DFT results

Q: What does rev-vdW-DF2 give for Se2TeTi in #6 (+2.4% strain applied along the [100] axis) (remark: doubtful: the average over energy may be far from the value at the Fermi level itself, and can even change the other way)?
A: The mean density of states in a window of roughly ±0.2 eV centred on EF is 0.226 states/eV per atom.

Task: estimate the BLYP result for PTi in #225.
Answer: compression modulus 118 GPa

Q: What does EAM (force field) give for CoNi3 in #139 (remark: without LO-TO splitting)?
A: The highest-frequency Γ mode without LO–TO splitting is 319 cm^-1.

Task: estimate the r2SCAN result for Cu2B2S3Se in Pc (-3% uniaxial strain along [100]).
Answer: calculated Eg 1.65 eV

Q: What does r2SCAN give for Nb5CN4 in R-3m (at 1.5 GPa) (remark: doubtful)?
A: The mean density of states in a window of roughly ±0.2 eV centred on EF is 0.440 states/eV per atom.

Q: What does rVV10 give for C6Cl2N2S4 in P21/c (at 2 GPa) (remark: doubtful)?
A: The mh* (harmonic average over directions) is 1.698 mₑ.

Task: estimate the LAK result for ordered Cd0.2Hg0.4Zn0.4S in #160 (4 GPa).
Answer: calculated minimum direct band gap 1.075 eV

Q: What does r²SCAN+rVV10 give for NiPd4In in Cmmm?
A: The net spin moment is 0.19 μ_B/atom.

Q: What does PET-OMat-S (machine-learned potential) give for Cr12La in #139?
A: The min. optical phonon freq. at Γ (imag. as negative) is 120.5 cm^-1.

Task: estimate the optB86b-vdW result for C6Si3Ta2W in #156.
Answer: mean atomic volume 12.1 Å3/atom

Q: What does r2SCAN give for Au6CuAl2 in C2/m (+1.2% biaxial strain in the (001) plane) (remark: doubtful)?
A: The lattice constant c is 7.590 Å and the perpendicular strain ε⊥ along the (001) normal is -1.557 %.

Q: What does r2SCAN give for Al6Ir5 in #71?
A: The formation enthalpy is -0.99 eV/atom.

Q: What does r2SCAN give for Pt5Ni2 in I4/mmm (+1.5% uniaxial strain along [110], other dimensions held)?
A: The calculated Eg is 0.00 eV.

Task: estimate the TASK result for W2MoSe4Te2 in P3m1 (+0.75% biaxial strain in the (0001) plane) (remark: doubtful).
Answer: mh* (harmonic average over directions) 1.012 mₑ

Q: What does r2SCAN give for Na2SiTe4Zn in #82?
A: The calculated Eg is 1.98 eV.

Q: What does r2SCAN give for Br6Rb3Sb in #225 (1.5 GPa)?
A: The calculated minimum direct band gap is 3.122 eV.

Q: What does r²SCAN+D3(BJ)-ATM give for Sc4Ir3 in R-3m (+1% uniaxial strain along [11-20])?
A: The mean density of states in a window of roughly ±0.2 eV centred on EF is 0.585 states/eV per atom.

Q: What does r2SCAN give for MoB in I41/amd (at 4 GPa)?
A: The cell length a is 3.103 Å, the lattice constant c is 16.90 Å, the density is 8.717 g/cc, the average nearest-neighbor distance is 2.081 Å, the shortest Mo–X distance (X in the first shell) is 2.304 Å and the maximum distance from Mo to its first-shell neighbors is 2.497 Å.
In the lab, MoB (MoB type, I41/amd) at ambient pressure shows a = 3.11 Å. In the lab, MoB (tetragonal, I41/amd) at ambient pressure shows a density of 8.77 g/cm³ (X-ray density).

Q: What does r2SCAN give for Ru5Rh3 in Im-3m (on the lattice of Ru5Co3) (remark: doubtful)?
A: The net spin moment is 0.85 μ_B/atom.

Task: estimate the MACE-MPA-0 (machine-learned potential) result for Ta3VN5 in Cm.
Answer: G_VRH 98.45 GPa, E_VRH 258.5 GPa, νH 0.313, polycrystalline P-wave velocity 5.679 km/s, shear sound speed (polycrystalline) 2.963 km/s and Debye characteristic temperature from elastic data 444.8 K

Task: estimate the mBJ result for AgBiNa2S4 in #85 (P-4-ordered, unlike-pair fraction 33%).
Answer: mh* (harmonic average over directions) 2.780 mₑ

Task: estimate the LDA result for BClH5N in #36.
Answer: mean atomic volume 8.6 Å3/atom
As measured, it has a volume of 10.29 Å³/atom (150 K, diffraction).

Q: What does PBEsol give for ordered InAs0.4P0.4Sb0.2 in #1 (P1-ordered, unlike-pair fraction 56%)?
A: The total energy with respect to the P1 configuration with 67% unlike-atom pairs is 1.241 meV per atom.

Q: What does PBEsol give for PtSbTa5V in #25?
A: The min. optical phonon freq. at Γ (imag. as negative) is 57.29 cm^-1.

Q: What does WC give for CdPt4U in #216 (remark: not the ground state)?
A: The net spin moment is 0.26 μ_B/atom.

Q: What does PET-MAD-S 1.6 (machine-learned potential) give for MoSi2-type AlAu2?
A: The mean atomic volume is 16.4 Å3/atom.

Q: What does r2SCAN give for Ta3Sn in Pm-3n (at 4 GPa)?
A: The mean density of states in a window of roughly ±0.2 eV centred on EF is 1.056 states/eV per atom.

Task: estimate the GLLB-SC result for ordered Hg0.25Zn0.75S in #156 (under biaxial strain of +1% in the (0001) plane).
Answer: effective mass of electrons 0.17 mₑ

Q: What does PET-MAD-S 1.6 (machine-learned potential) give for Al2As3In4Sb3 in #115 (cell parameters taken from In4Ga2Sb3As3)?
A: The single-crystal elastic constant C44 is 34.64 GPa, the νH is 0.289, the polycrystalline P-wave velocity is 4.102 km/s, the shear sound speed (polycrystalline) is 2.234 km/s and the Debye characteristic temperature from elastic data is 239.8 K.

Task: estimate the SCAN+rVV10 result for GaPt2Sc3 in #71 (under biaxial strain of +0.5% in the (010) plane).
Answer: mean density of states in a window of roughly ±0.2 eV centred on EF 0.514 states/eV per atom

Q: What does r2SCAN give for Ag2CdGeS3Se in #8?
A: The effective mass of electrons is 0.14 mₑ.

Task: estimate the r2SCAN result for Ag12CuIn3 in #123 (+1.2% strain applied along the [110] axis).
Answer: ⟨ε⊥⟩ -0.406 %